Computed values

Crystal; Space group; System; Method; Result; observed
Ba3P2O2S6; P-3m1; -; DFT-LDA; ΔEf -1.92 eV atom⁻¹; -
Ba2N2F; C2/c; ε_biax = +1% in the (001) plane; r2SCAN meta-GGA; "maximum distance from N to its first-shell neighbors 1.284 Å; perpendicular strain ε⊥ along the (001) normal -0.660 %"; -
GaN; R3m; at p = 7.5 GPa; HSE06 hybrid DFT; cell volume per atom 11.0 Å3/atom; GaN (P63mc) at ambient pressure: volume = 11.52 Å³/atom (diffraction)
Ga3P2Sb; Cm; -; r2SCAN+SOC; theoretical band gap 0.22 eV; Ga3P2Sb (alloy, F-43m): band gap = 1.65 eV (film)